InSe (C2/m) was studied in rVV10, where its calculated band gap equals 0.29 eV. Measurements on InSe (γ, R3m) find a band gap of 1.25 eV (single crystal, 298 K, PL peak energy, exfoliated multilayer flake about 20 nm thick, photoluminescence). CuAgAl$_2$O$_4$ (P$\bar{6}$m2) (1 + 1 superlattice) was studied in DD-r2SCANH, where its calculated band gap equals 2.67 eV. Within HSE06, FePt$_2$Ni (P4/mmm) (-0.75% uniaxial strain along [001]) is found to have a calculated band gap of 0.00 eV. Al$_8$P$_4$As$_3$Sb (P3m1) was studied in HISS+SOC, where its calculated band gap equals 0.96 eV. PdNiCuIn (I$\bar{4}$m2) was studied in HSE12, where its calculated band gap equals 0.00 eV. Hf$_2$Sn (Cmmm) (-1% biaxial strain in the (100) plane) was studied in HSE06, where its calculated band gap equals 0.00 eV. Within HSE06, monoclinic Y$_2$O$_3$ (C2/m) is found to have a calculated band gap of 5.61 eV. Experimentally, Y2O3 (Ia-3) has a band gap of 5.7 eV. NbTe2Br2 (P-1) (+4.5% biaxial strain in the (001) plane, other dimensions held) was studied in r2SCAN+D3(BJ), where its calculated band gap equals 0.64 eV. Within r2SCAN0, InGa3As2Sb2 (Pm) is found to have a calculated band gap of 1.29 eV. TaNb$_2$MoP$_4$ (P3m1) was studied in optB86b-vdW, where its calculated band gap equals 0.00 eV. Pb2Ge2STe3 (R3m) was studied in RS-DDH, where its calculated band gap equals 0.93 eV. Within QSGW, h-BN (+1.5% uniaxial strain along [1-100], other dimensions held) is found to have a calculated band gap of 6.80 eV. As measured, unstrained BN (hexagonal, P63/mmc) has a band gap of 6.4 eV (approximate). NbW2 (Cmme) was studied in HSE06, where its calculated band gap equals 0.00 eV. Within PBEsol+DMFT, YRuGe3 (I4mm) is found to have a calculated band gap of 0.00 eV. Within B1WC, TeO$_2$ (Pmc2$_1$) is found to have a calculated band gap of 4.36 eV. Experimentally, TeO2 (P43212) has a band gap of 3.69 eV (powder, 295 K, diffuse reflectance). antiperovskite Mg$_3$NAs (Pm$\bar{3}$m) was studied in LAK, where its calculated band gap equals 2.11 eV. Cd$_2$Zn$_3$S$_4$Se (I$\bar{4}$m2) was studied in HSE06, where its calculated band gap equals 2.28 eV. Within r2SCAN, Ba$_2$SiGe (Amm2) is found to have a calculated band gap of 0.00 eV. CdPbO3 (R-3) (on the lattice of CdSnO3) was studied in PBEsol, where its calculated band gap equals 0.00 eV. 2H-CuAlO$_2$ (P6$_3$/mmc) was studied in HSE06, where its calculated band gap equals 3.51 eV. Within GW (G₀W₀@r2SCAN), ScSbNi2O6 (R3) (-0.5% biaxial strain in the (11-20) plane) (remark: not the ground state) is found to have a calculated band gap of 4.05 eV. Within evGW0@r2SCAN, KNaCdTe$_2$ (I$\bar{4}$m2) (on the lattice of KNaHgTe2) is found to have a calculated band gap of 2.08 eV. Within PBEsol+D3, AlO (I4/mmm) is found to have a calculated band gap of 2.62 eV. Within LDA+U, NaLi$_2$Nb$_3$O$_6$ (Cm) is found to have a calculated band gap of 1.57 eV. zinc-blende GaAs (+1% biaxial strain in the (110) plane) was studied in ωB97X, where its calculated band gap equals 5.24 eV. Measurements on unstrained GaAs (sphalerite, F-43m) find a band gap of 1.43 eV (at Γ). CsYHgF$_6$ (P312) (+2% uniaxial strain along [0001]) was studied in LDA, where its calculated band gap equals 3.45 eV. Rb$_2$MgHgF$_6$ (Fm$\bar{3}$m) was studied in HSE06, where its calculated band gap equals 4.93 eV. Within HSE12s, Sc4P3Se (Pm-3m) is found to have a calculated band gap of 0.00 eV. Within PBEsol, Gd$_3$YO$_4$F$_4$ (Cm) is found to have a calculated band gap of 3.53 eV. MgCd$_3$SeTe$_3$ (R3m) was studied in LDA, where its calculated band gap equals 0.56 eV. Sr$_4$O$_2$I$_3$Br (Cm) was studied in PBEsol, where its calculated band gap equals 3.32 eV. Within RS-DDH, Si$_2$SeS$_3$ (C2) is found to have a calculated band gap of 4.15 eV.